Calculated properties

monoclinic Au₃POSe₃ (space group Cm) by hybrid DFT (HSE06) -> density of states within about 0.2 eV of the Fermi energy 0.026 states/eV per atom
monoclinic Zn₃Au₂Sc₂ (space group C2/m), -1.2% equibiaxial strain in (100) by DFT (r2SCAN) -> density of states within about 0.2 eV of the Fermi energy 0.506 states/eV per atom, strain energy 2.312 meV atom⁻¹, ⟨σ_∥⟩ (tension positive) -1.717 GPa
monoclinic Ga₅InTe₃Se₃ (space group Cm), -0.5% equibiaxial strain in (001) by rev-vdW-DF2 -> volume 28.4 Å³ per atom
triclinic C₈H₁₂S₄ (space group P1̄), under an applied pressure of 1 GPa by HSE06+D3 -> a 6.421 angstrom, unit-cell parameter b 6.471 angstrom, cell parameter along the c axis 6.882 angstrom, calculated density 1.569 g/cm³, ⟨d_NN⟩ 1.247 angstrom, smallest first-neighbour distance of sulfur 1.356 angstrom
orthorhombic SnGe₂O₄ (space group Pmc2₁) by MS2 -> theoretical smallest valence-to-conduction band gap at the same k-point 1.622 eV
TiMnCo4Si2 (space group P4/nmm) by AM05 -> net magnetic moment μ 0.85 μB per atom
Ba2Lu2O5 (space group Ima2), +0.75% biaxial strain in the (100) plane by DFT (r2SCAN) -> distance from barium to the furthest atom in its first coordination sphere 2.958 angstrom, strain perpendicular to the (100) plane -0.625 %
Ga3In4As4Sb3 (space group R3m), at 4 GPa by hybrid DFT (HSE06) -> theoretical smallest valence-to-conduction band gap at the same k-point 0.790 eV
triclinic C₆H₁₂N₂S₄ (space group P1̄), under an applied pressure of 1 GPa by DFT (LDA) -> theoretical band gap E_g 0.19 eV
rhombohedral CdSn₃O₄ (space group R3̄m) by DFT (r2SCAN) -> calculated density 7.097 g/cm³, ⟨d_NN⟩ 2.474 angstrom, a 3.506 angstrom, cell parameter along the c axis 70.25 angstrom, mean bond length between the Sn site and its 6 nearest neighbours 2.530 angstrom
tetragonal Zr₂Ca₂N₅ (space group P4/mmm) by DFT (PBEsol) -> enthalpy of formation -0.88 eV per atom
cubic barium zirconate, input structure in space group P4/mbm by DFT (PBEsol) -> direction-averaged optical dielectric constant 4.934, polarization-averaged long-wavelength refractive index 2.221, optical anisotropy Δn (n_e − n_o) 0.000 [measured: electronic permittivity = 4]
PuZn2 (space group Fd-3m) by PET-OMat-S (machine-learned potential) -> volume 19.0 Å³ per atom [measured: volume = 19.47 Å³/atom (diffraction)]
cubic cesium fluorosilicate (Cs₂SiF₆) (space group Fm3̄m), -2% equibiaxial strain in (111) by hybrid DFT (HSE06) -> a 8.950 angstrom, calculated density 3.783 g/cm³, ⟨d_NN⟩ 2.025 angstrom, smallest first-neighbour distance of silicon 1.697 angstrom, distance from silicon to the furthest atom in its first coordination sphere 1.697 angstrom, strain perpendicular to the (111) plane 2.006 % [measured: unstrained Cs2SiF6 (Fm-3m): a = 8.895 Å (powder, Debye-Scherrer X-ray diffraction)]
Sr2Ni2As2N (space group C2/m), -1% uniaxial strain along [001] by DFT (PBEsol) -> density of states within about 0.2 eV of the Fermi energy 0.584 states/eV per atom, strain energy 0.574 meV atom⁻¹, uniaxial stress (tension positive) -1.067 GPa
Mo3WSe12 (space group Cm) by rev-vdW-DF2 -> enthalpy of formation -0.07 eV per atom